- wurtzite magnesium telluride: DFT-LDA (remark: without LO-TO splitting) highest zone-center phonon 268 cm⁻¹
- BaCaLaNbO6 in Cm, No. 8: SG4 (remark: doubtful: it includes the strain energy of another functional's geometry) energy of mixing from Ba2LaNbO6 and Ca2LaNbO6 in the C2/m structure 11.40 meV/atom
- In2Ga2AlAs5 in I-4m2, No. 119: HISS electron effective mass 0.08 electron masses
- Ag3Sc2Au2Zn in P-4m2, No. 115: BLYP density of states within about 0.2 eV of the Fermi level 0.498 states/eV per atom
- BaAgI2Br in C2, No. 5: GGA-PBEsol mean electronic relative permittivity 4.475, long-wavelength refractive index (mean over directions) 2.115
- SnZnS2 in R3m, No. 160: rev-vdW-DF2 bulk modulus 28 GPa
- Ba3Sr3SSe3Te2 in Cm, No. 8: HSE (remark: doubtful: it includes the strain energy of another functional's geometry) energy of mixing from Ba6SSe3Te2 and Sr6SSe3Te2 in the C2/m structure 5.037 meV/atom
- W6MoRh in Cmmm: PET-MAD-S 1.6 (machine-learned potential) lowest optical phonon at the zone centre (negative if imaginary) 100.8 cm⁻¹
- Ti2LiAl3 in Cmmm, No. 65: DFT-LDA density of states within about 0.2 eV of the Fermi level 0.507 states/eV per atom
- SnSi11 in P-4m2, No. 115: GFN1-xTB (tight binding) lowest optical phonon at the zone centre (negative if imaginary) 50.86 cm⁻¹
- Cu2InAlSeS3 in P1, No. 1: r²SCAN formation energy -0.77 eV per atom
- Ti3PtB4 in Pmmm, No. 47: GGA-PBEsol density of states within about 0.2 eV of the Fermi level 0.334 states/eV per atom, shear modulus (Hill average) 188.6 GPa, Young's modulus (Hill average) 451.4 GPa, Poisson's ratio (Hill average) 0.197, longitudinal speed of sound in a polycrystal 7.972 km/s, transverse speed of sound in a polycrystal 4.898 km/s
- Al2PSbO8 in Cmmm: GGA-PBEsol bulk modulus 232 GPa
- TaNb2RuN4 in Pmm2, No. 25: r²SCAN density 10.22 g/cm³, mean distance to the nearest neighbour 2.180 Å, lattice constant a 2.873 Å, lattice constant b 5.857 Å, lattice constant c 5.059 Å, mean distance from the Ru site to its 6 nearest neighbours 2.300 Å
- LiO8 in Cm, No. 8, 6 GPa: r²SCAN lowest optical phonon at the zone centre (negative if imaginary) -37.38 cm⁻¹
- HfSn2S4Se2 in Cm, No. 8: HSE06+D3(BJ) volume 22.7 Å³ per atom
- ordered Si0.5Sn0.5 in P-6m2, No. 187: PET-OMAD-S (machine-learned potential) lowest optical phonon at the zone centre (negative if imaginary) 45.21 cm⁻¹, mean lattice thermal conductivity at 300 K 33.52 W/(m K), lattice thermal conductivity across the c axis at 300 K 35.33 W/(m K), lattice thermal conductivity along the c axis at 300 K 29.91 W/(m K), mean lattice thermal conductivity at 300 K with a single isotope of each element 37.91 W/(m K)
- 1T-SnSe2 in P-3m1, +1.12% shear strain between [11-20] and [0001]: HSE06+D3 (remark: without LO-TO splitting) highest zone-center phonon 259 cm⁻¹
- AuTaO3 in R-3c, No. 167, in the AgTaO3 lattice: GGA-PBEsol (remark: without LO-TO splitting) highest zone-center phonon 864 cm⁻¹
- K2MgCdSb2 in P-4m2, No. 115: r2SCANh calculated smallest direct gap 1.268 eV
- CsTlTe in P3m1, No. 156: r2SCAN0 calculated band gap 2.95 eV
- cubic calcium metasilicate perovskite in Pm-3m, No. 221, biaxial ε∥ = +3%, (110) plane: HSE volume 9.5 Å³ per atom; vs expt.: unstrained CaSiO3 (P-1): volume 12.56 Å³/atom (diffraction)
- L21 MnFe2Si: r²SCAN magnetic moment 0.75 μB per atom; vs expt.: saturation moment per atom 0.55 μB (polycrystal, 3 K, vibrating sample magnetometry)
- aluminium vanadate in F-43m, No. 216, +2% equibiaxial strain in (001), other strain components zero: DFT-LDA energy relative to the unstrained cell 10.52 meV/atom, mean in-plane stress, positive in tension 3.937 GPa
- C2H3AgClN in P21/m, No. 11, 4.5 GPa: rVV10 volume 11.3 Å³ per atom
- WHfMoO6 in P1, No. 1: GGA-PBEsol (remark: not the ground state) formation energy -1.99 eV per atom
- TiMoPtNi in Pmmm, No. 47: GGA-PBEsol volume 13.8 Å³ per atom
- TlNaCdSnS4 in I-4: vdW-DF-cx (remark: doubtful: it relaxed to a cell whose proportions differ from the given one's by over 8%) calculated band gap 1.77 eV
- YScSn in P4/nmm, No. 129: vdW-DF-cx formation energy -0.73 eV per atom
- 4H-zinc sulphide in P63mc, No. 186, +2.4% strain along the [11-20] axis, no transverse cell relaxation: r²SCAN mean distance to the nearest neighbour 2.347 Å, shortest distance from S to its first shell of neighbours 2.346 Å, longest distance from S to its first shell of neighbours 2.359 Å
- MgCd2Zn2O5 in R3m, No. 160, biaxial ε∥ = -1%, (10-10) plane: r²SCAN volume 13.3 Å³ per atom
- CsRbThPbS4 in P2/m, No. 10: r²SCAN static dielectric constant 19.0